| Formula | Symmetry | measured | Theory | Remark | Calculated band gap [eV] |
|---|---|---|---|---|---|
| A15 triniobium germanide | - | band gap = 0 eV (A15, a metal, no gap) | r²SCAN | - | 0.00 |
| CaThN2 | R-3m | - | HSE06 | - | 2.24 |
| NaGa2 | Imma | - | GGA-PBEsol | - | 0.00 |
| CsRbLi2O2 | Immm | - | r²SCAN | - | 1.72 |
| LiPb2Br5 | Pbam | - | r²SCAN+rVV10 | - | 2.82 |
| Sr2(CO3)F2 | Cm | - | HSE06 | - | 6.26 |
| NaSn2F5 | Ccce | - | HSE06 | - | 4.51 |
| CaSmCoO4 | I4mm | - | r²SCAN | 4f levels left out | 0.56 |
| La2Cu | C2/m | - | GGA-PBEsol | - | 0.00 |
| sodium tin tribromide | R3c | - | an optimally tuned hybrid with spin-orbit coupling | - | 3.80 |
| cubic rubidium calcium trifluoride | - | band gap = 10.9 eV | HSE06 | - | 8.68 |
| Na2(NO3)(OH) | P1 | - | HSE06 | - | 4.05 |